{"formula": "SnK2As2S6", "sg": "P-3, No. 147", "xc": "PBE", "volume [Å³/atom]": 26.8, "observed": "volume 25.59 Å³/atom (293 K, diffraction)"}
{"formula": "CaBa2RbClF6", "sg": "P4/mbm, No. 127", "xc": "the learned potential PET-MAD, at its own relaxed structure and not DFT's", "volume in a learned potential, at its own relaxed structure [Å³ per atom]": 19.44, "formation energy in a learned potential, at its own relaxed structures [eV per atom]": -3.731, "energy above rivals in a learned potential, at its own relaxed structures [meV per atom]": 138}
{"formula": "Zr5Be2C5", "sg": "R-3m", "xc": "r2SCAN", "formation energy [eV/atom]": -0.81}
{"formula": "rock-salt NdSe", "sg": "Fm-3m", "xc": "PBE", "formation energy [eV/atom]": -1.83, "observed": "formation enthalpy -409.9 kJ/mol, or -2.124 eV/atom (single crystal, 298.15 K, derived from atomisation enthalpy, Knudsen effusion mass spectrometry)"}